Computed values

formula  space group  case  theory  remark  result  measured
VTaO4  Cmmm, no. 65  at p = 5 GPa  PBEsol  -  DOS near E_F (about ±0.2 eV) 0.553 states/eV per atom; spin polarization near the Fermi level 87.08 %; maximum spin magnetic moment on a single atom 1.639 Bohr magnetons  -
AgInPI  R3m, no. 160  -  PBEsol  -  DOS near E_F (about ±0.2 eV) 0.306 states/eV per atom; mean magnitude of the group velocity on the Fermi surface 5.206 10⁵ m/s  -
Ba2RuTaO6  Fm-3m  -  PBE  -  DOS near E_F (about ±0.2 eV) 0.334 states/eV per atom  -
ZrPtGe2Si2  C2  -  PBEsol  -  average Pt-site bond length (10 nearest neighbors) 2.806 Å  -
Ta3Ir2Co6Al  Cm  at 3 GPa  PBE  -  calculated bandgap 0.0 eV  -
HfS3  -  2D slab  PET-MAD-S 1.6 (machine-learned potential)  -  mean in-plane stiffness (2D Young's modulus) 92.55 N/m  -
MgZnSSe  P3m1, no. 156  -  MACE-MPA-0 (machine-learned potential)  -  wavenumber of the lowest-lying optical phonon at the Brillouin zone centre (negative if imaginary) 72.43 1/cm  -
AuCuSn2  Pnnm, no. 58  (100) biaxial strain, ε = +1.5%  PBE+D3(BJ)  -  DOS near E_F (about ±0.2 eV) 0.339 states/eV per atom; E(ε) − E(0) 4.813 meV per atom; mean biaxial stress (tension positive) 2.359 GPa  -
ordered KCl0.8I0.2  R-3m, no. 166  at p = 4 GPa  vdW-DF-cx  -  calculated E_g (direct) 4.187 eV  -
2H-CuAlO2  P63/mmc  -  PET-OMat-S (machine-learned potential)  -  cell volume per atom 10 Å3/atom  volume 9.99 Å³/atom (diffraction)
Ga3P2As  Cm, no. 8  ordered Imm2 structure  PBE  -  cell volume per atom 22 Å3/atom  -
Rb2MgC2O6  R-3m, no. 166  -  PW91  doubtful: it includes the strain energy of another functional's geometry  heat of formation -1.9 eV atom⁻¹  -
GaN  P6_3/mmc, no. 194  -  PET-OMAD-S (machine-learned potential)  doubtful: it includes the strain energy of another functional's geometry  heat of formation -0.2 eV atom⁻¹  GaN (P63mc): formation enthalpy -160 kJ/mol, or -0.85 eV/atom
Y2RhZn  P4/mmm, no. 123  (001) biaxial strain, ε = +3%  PBE  -  wavenumber of the lowest-lying optical phonon at the Brillouin zone centre (negative if imaginary) 79.27 1/cm  -
Li7Mg  P-6m2, no. 187  (0001) biaxial strain, ε = +2.4%  PBEsol  doubtful: the k-mesh, or the interpolation on it, may be too coarse  unit-cell edge length c 4.960 Å; ρ_calc 0.728 g/cm³; ⟨d_NN⟩ 3.061 Å; distance from lithium to the closest atom in its first coordination shell 3.059 Å; maximum distance from Li to its first-shell neighbors 3.132 Å; lattice strain perpendicular to the (0001) planes -1.416 %  -
GePbCSn  Pmm2, no. 25  -  rSCAN  -  calculated bandgap 0.0 eV  -
cubic Ba2BiTaO6  Fm-3m, no. 225  +1% [111] uniaxial strain  HSE06@PBE  -  calculated bandgap 3.7 eV  Ba2BiTaO6 (R-3): band gap 3.2 eV (film, 40 nm, optical absorption)
LiBiCl4  C2/m  -  PET-MAD-S 1.6+D3(BJ) (machine-learned potential)  -  Hill shear modulus 10.19 GPa; Hill-averaged Young's modulus 25.55 GPa; Poisson's ratio (Voigt–Reuss–Hill average) 0.253  -
Sr2LaTaO6  R-3  -  PBEsol  doubtful  directional harmonic mean hole mass ⟨1/m_h*⟩⁻¹ 3.013 mₑ  -
Ga4P3Bi  P-4m2, no. 115  -  LAK  -  calculated bandgap 0.3 eV  -
W3SnSe6Te2  P-6m2, no. 187  -  r2SCAN  doubtful: it includes the strain energy of another functional's geometry  heat of formation -0.3 eV atom⁻¹  -
L10 FeNi  P4/mmm  -2% uniaxial strain along [110]  PBEsol  -  DOS near E_F (about ±0.2 eV) 0.631 states/eV per atom; mean magnitude of the group velocity on the Fermi surface 4.520 10⁵ m/s; spin polarization near the Fermi level -25.19 %; maximum spin magnetic moment on a single atom 2.506 Bohr magnetons; E(ε) − E(0) 1.657 meV per atom; uniaxial stress (tension positive) -2.491 GPa  unstrained FeNi (alloy, Fm-3m): ordered moment 2.6 μB (for Fe, neutron diffuse scattering)
Cs2Pb2Cl3IBr2  Pmm2, no. 25  (001) biaxial strain, ε = +1%  PET-MAD-S 1.6 (machine-learned potential)  -  cell volume per atom 41 Å3/atom  -
LaOCl  P4/nmm  -  PET-OMat-S (machine-learned potential)  -  Hill shear modulus 31.68 GPa; Hill-averaged Young's modulus 82.20 GPa; elastic stiffness coefficient c11 128.1 GPa; elastic stiffness coefficient c12 46.79 GPa; elastic stiffness coefficient c13 48.73 GPa; elastic stiffness coefficient c33 79.61 GPa  -